Compound; Symmetry; System; experiment; Functional; Remark; Result
Ag2GeS3; P21/c; (010) surface, 9.7 Å film; -; TM; -; ionisation energy 5.8 eV
Y4PtAl3; Pmm2; Ga substituting for Pt, 1 in 4; -; rev-vdW-DF2; -; electronic density of states near the Fermi level (within about 0.4 eV) 0.902 states/eV per atom
Ge2Sb2Se5; P-3m1; sheet, 2 layers; -; HSE06@PBE; -; calculated band gap 0.5 eV
Zr5TiNbBi; Amm2; -; -; DFT-r2SCAN; -; elastic-constant Debye temperature TD 237.5 K
trigonal Li2SrO2; P-3m1, #164; -; -; DFT-PBEsol; -; calculated band gap 4.2 eV
V2MoMn; Pmma; -; -; mBEEF; doubtful: it includes the strain energy of another functional's geometry; formation enthalpy -0.1 eV per atom
LaCuO3; Imma; neutral O vacancy (5-fold site), 40-atom cell; -; DFT-PBEsol; -; electronic density of states near the Fermi level (within about 0.4 eV) 0.256 states/eV per atom
Mg2TiO4; P4122; -; a = 5.974, c = 8.414 Å (tetragonal qandilite, low-temperature form synthesized at 773 K); DFT-HSE06; -; "lattice constant a 5.969 Å; unit-cell edge length c 8.389 Å"
Ag3CuZn12; P4/mmm; Cd substituting for Zn (site 2 of 5), 8.33% Cd; -; DFT-HSE06; -; electronic density of states near the Fermi level (within about 0.4 eV) 0.241 states/eV per atom
hexagonal PdCoGe; P-62m, #189; Fe-on-Co substitution, 1/9 substitution; -; DFT-PBEsol; not the ground state; "electronic density of states near the Fermi level (within about 0.4 eV) 1.000 states/eV per atom; spin polarization near the Fermi level -50.13 %; highest spin magnetic moment among all atomic sites 2.966 μ_B"
tetragonal Ti4MoIr3(100) surface; I4/mmm, #139; thickness t = 6.6 Å; -; DFT-HSE06; -; calculated band gap 0.0 eV
tetragonal Ga4AlAs5; I-4m2, #119; Te-on-As substitution (site 1 of 3), 1/15 substitution; -; DFT-HSE06; doubtful: it includes the strain energy of another functional's geometry; substitutional energy 1.5 eV
monoclinic MgCd2SSe2; Cm, #8; Bi-on-Se substitution (site 4 of 4), 1/12 substitution; -; DFT-HSE06; doubtful: it includes the strain energy of another functional's geometry; substitutional energy 3.4 eV
orthorhombic Na2Tl6TeBr7; Imm2, #44; closely spaced dopants; -; SCAN+rVV10; doubtful: it includes the strain energy of another functional's geometry; E(pair) − E(isolated defects) -0.525 eV
monoclinic Mg8SiGe3O16; Pm, #6; -; -; OFR2; doubtful: it includes the strain energy of another functional's geometry; formation enthalpy -2.5 eV per atom
tetragonal manganese(II) sulfide; I-4m2, #119; P-on-S substitution, 1/16 substitution; -; SOGGA; doubtful; "net spin magnetization integrated over the cell 0.022 μ_B; highest spin magnetic moment among all atomic sites 3.819 μ_B"
orthorhombic Ba2PtSi(010) surface; Amm2, #38; thickness t = 10.1 Å; -; SG4; -; electronic density of states near the Fermi level (within about 0.2 eV) 0.798 states/eV per atom
GdB4; P4/mbm; Ga substituting for B (site 3 of 3), 1 in 32; -; PET-OMat-S (machine-learned potential); -; substitutional energy 2.9 eV
hexagonal Y5NiPb3; P63/mcm, #193; neutral Y antisite on the Ni site, 36-atom cell, chemical potentials of the pure elements; -; DFT-HSE06; doubtful: it includes the strain energy of another functional's geometry; E_form 2.3 eV
trigonal HfNbMo2N4; P3m1, #156; W-on-Nb substitution, 1/4 substitution; -; DFT-r2SCAN; -; "lattice constant a 2.961 Å; unit-cell edge length c 11.09 Å; avg. dopant–NN distance (6 neighbors) 2.162 Å; relative change in mean atomic volume -0.368 %"
hexagonal Ti3N; P6322, #182; neutral Ti self-interstitial, 24-atom simulation cell, N-rich chemical potentials; -; DFT-r2SCAN; doubtful; E_form 5.1 eV
tetragonal Ba3EuTi4O10; I4/mmm, #139; -; -; MACE-MPA-0 (machine-learned potential); -; "Voigt–Reuss–Hill shear modulus 58.17 GPa; VRH Young's modulus 149.5 GPa; highest Gamma-point phonon wavenumber of the calculated cell 559.9 cm^-1; energy of mixing ΔE_mix (reference states: Ba2Ti2O5 and Eu2Ti2O5, both in space group P4/mmm) 26.30 meV per atom; Poisson's ratio (Voigt–Reuss–Hill average) 0.285; longitudinal wave velocity of the polycrystalline aggregate 5.810 km s⁻¹"
γ-tellurium dioxide(100) surface; -; thickness t = 8.6 Å; bulk TeO2 (alpha-TeO2 (paratellurite), P41212): smallest direct gap 3.79 eV (powder, diffuse reflectance spectroscopy); DFT-HSE06; -; calculated minimum direct energy gap 3.788 eV
rhombohedral BaMg2As2O8; R-3, #148; -; -; WC; -; "calculated widest DOS gap near the Fermi level EF 3.785 eV; calculated ε(lowest unoccupied) − ε(highest occupied) 3.785 eV"